Computed values

rock-salt PbSe [Fm-3m] / DFT (PBEsol) / atomic volume: 28.4 Å3/atom [lab value: volume = 28.45 Å³/atom (120 K, diffraction)]
wurtzite InN [P63mc], at 1.5 GPa / PET-OMAD-S (machine-learned potential) / atomic volume: 15.4 Å3/atom [lab value: InN (P63mc) at ambient pressure: volume = 15.39 Å³/atom (diffraction)]
InB₃N₄ [P4̄3m] / PBE+D3(BJ) / atomic volume: 8.0 Å3/atom
Ir2CuAl [P4/mmm] / DFT (PBEsol) / atomic volume: 13.0 Å3/atom
YAgSn [P63mc] / DFT (PBEsol) / atomic volume: 22.9 Å3/atom
InAl₂P₂As [P3m1] / PET-MAD-S 1.6 (machine-learned potential) / atomic volume: 23.0 Å3/atom
Ti₂Cd [I4/mmm] / DFT-LDA / atomic volume: 17.0 Å3/atom [lab value: volume = 18.36 Å³/atom (diffraction)]
CsCl-type MgSc / optB88-vdW / atomic volume: 23.2 Å3/atom